Simulation summary

With LDA, we obtain for MoWN2 (P-3m1) a mean density of states in a window of roughly ±0.2 eV centred on EF of 0.416 states/eV per atom and a mean carrier speed at the Fermi energy of 7.665 10⁵ m/s.
With PBE, we obtain for Sn3GeSi2N8 (Pm) (+1% uniaxial strain along [001]) an average electron effective mass of 0.23 m_0.
Calculations on ScBa2SbO6 (P4/mmm) with PBEsol yield an average electron effective mass of 0.36 m_0.
Calculations on LuYCl6 (C2) (uniaxially strained by -1% along [100]) with PBE+D3(BJ) (remark: without LO-TO splitting) yield a highest-frequency Γ mode without LO–TO splitting of 262 cm^-1.
Calculations on WC-type niobium(III) nitride (+1% axial strain along [0001] at fixed cross-section) with PBE (remark: without LO-TO splitting) yield a highest-frequency Γ mode without LO–TO splitting of 503 cm^-1.
Calculations on potassium bismuth disulfide (R-3m) with HSE06@PBE yield a calculated minimum direct band gap of 2.433 eV. In the lab, KBiS2 (alloy, Fm-3m) shows a band gap of 1.23 eV (diffuse reflectance).
With PBEsol, we obtain for a 2D form of hafnium trisulphide (using the TiS3 cell parameters) an electron affinity (EA) of 5.10 eV.
With PBE, we obtain for a 2D form of nickel monoxide (remark: without LO-TO splitting) a highest-frequency Γ mode without LO–TO splitting of 558 cm^-1.